First-principles data

At the r2SCAN+D3(BJ)+SOC level, TiSnPtS6 (#146) (at 6 gigapascals) shows a volume of 18.4 Å³ per atom.
According to PET-OMAD-S (machine-learned potential), 4H-ZnS (P63mc) (-0.8% uniaxial strain along [0001]) has a volume of 19.1 Å³ per atom. Experimentally, unstrained ZnS (4-layer polytype, P63mc) has a volume of 19.81 Å³/atom (diffraction).
According to r2SCAN meta-GGA, PbSnS2 (R-3m) (+1% biaxial strain in the (0001) plane) has a volume of 25.8 Å³ per atom.
At the r2SCAN meta-GGA level, Fe2BiSbO8 (#71) (+0.8% uniaxial strain parallel to [100]) shows a volume of 11.6 Å³ per atom.
At the r2SCAN meta-GGA level, ZrNb3 (Fm-3m) shows a volume of 19.1 Å³ per atom.
At the DFT-LDA level, Bi2GeTe4 (#12) shows a volume of 31.9 Å³ per atom. Experimentally, Bi2GeTe4 (R-3m) has a volume of 29.61 Å³/atom (diffraction).
At the DFT (PBEsol) level, MnBi2 (#58) (remark: not the ground state) shows a volume of 24.8 Å³ per atom.
At the MS-PBEl level, MgAs2O6 (#162) shows a volume of 10.4 Å³ per atom.
At the r2SCAN meta-GGA level, D022 VNi3 (#139) (-0.8% uniaxial strain parallel to [001]) shows a volume of 10.8 Å³ per atom. Experiment gives unstrained VNi3 (I4/mmm) a volume of 11.14 Å³/atom (diffraction).
At the r2SCAN+rVV10 level, SnIn4Se7 (#164) shows a volume of 25.7 Å³ per atom.
At the OFR2 level, zirconium digermanide (ZrGe2) (#70) shows a volume of 17.8 Å³ per atom. Measurements on ZrGe2 (Cmcm) find a volume of 17.78 Å³/atom (diffraction).
According to HSE06 hybrid DFT, Ti2CuSn (#123) has a volume of 16.5 Å³ per atom.
According to SevenNet-l3i5 (machine-learned potential), ordered Ga0.25Al0.75As0.75Sb0.25 (#8) (-1% (100) biaxial strain) has a volume of 24.9 Å³ per atom.
According to r2SCAN meta-GGA, Mg2SnPb3As4 (#6) has a volume of 26.3 Å³ per atom.
According to SG4, B2 PdAl (-1.2% (001) biaxial strain) (remark: doubtful: the k-mesh, or the interpolation on it, may be too coarse) has a volume of 14.0 Å³ per atom.
At the r2SCAN+rVV10 level, SrPb2SnTe4 (P4/mmm) shows a volume of 34.5 Å³ per atom.
According to DFT-LDA, TaMoN (P4/nmm) has a volume of 11.9 Å³ per atom. In experiments on it, the volume is 12.34 Å³/atom (diffraction).
According to DFT (PBEsol), ordered Cd0.75Hg0.25S0.75Se0.25 (#38) has a volume of 25.7 Å³ per atom.
At the BEEF-vdW level, ordered In0.75Al0.25N (#6) shows a volume of 14.7 Å³ per atom.
At the SOGGA level, BeZn3S3Se (R3m) shows a volume of 18.4 Å³ per atom.
According to rSCAN, PdInSb (#129) has a volume of 22.8 Å³ per atom.
At the r2SCAN meta-GGA level, hafnium diarsenide (HfAs2) (#129) shows a volume of 18.9 Å³ per atom.
According to HSE06 hybrid DFT, In6AsP2Sb3 (#12) has a volume of 24.6 Å³ per atom.
According to HISS, Ag2ZnGeS4 (Pc) has a volume of 21.6 Å³ per atom.
According to DFT (PBEsol), Sr5N2S2 (C2/m) has a volume of 24.4 Å³ per atom.
At the DFT (PBEsol) level, CaZnCN (#129) shows a volume of 12.0 Å³ per atom.
According to rVV10, HRhS2 (#31) (+2% (010) biaxial strain) has a volume of 16.5 Å³ per atom.
At the HSE06 hybrid DFT level, ZrCu2Ga (#225) (-1.5% uniaxial strain parallel to [111]) shows a volume of 14.9 Å³ per atom.
According to r2SCAN-L, Cu2GeS2Te (#44) (-1% uniaxial strain parallel to [010]) has a volume of 21.0 Å³ per atom.
At the DFT (PBEsol) level, In2MnCuF6 (#225) shows a volume of 14.0 Å³ per atom.
At the vdW-DF3-opt2 level, Co2HfGa (#123) shows a volume of 13.4 Å³ per atom.
According to PET-OMat-S (machine-learned potential), MgTa3B8 (P6/mmm) has a volume of 9.3 Å³ per atom.